Calculated properties

According to SevenNet-l3i5 (machine-learned potential), monoclinic PbGe$_2$SiO$_8$ in C2, monoclinic (-0.5% uniaxial strain along [100]) has a mean atomic volume of 16.4 Å³/atom. At the GGA-PBEsol level, orthorhombic W$_5$Ti$_2$ in Fmmm, orthorhombic (+1% uniaxial strain along [100]) shows a mean atomic volume of 15.7 Å³/atom. Measurements on unstrained CoAs2 (P21/c) find a volume of 15.42 Å³/atom (diffraction). According to PET-OMAD-S (machine-learned potential), CoAs2 in Pnnm (-1% uniaxial strain along [100]) has a mean atomic volume of 15.1 Å³/atom. At the SevenNet-0 (machine-learned potential) level, rhombohedral MoTaCN in R3m, rhombohedral shows a mean atomic volume of 10.9 Å³/atom.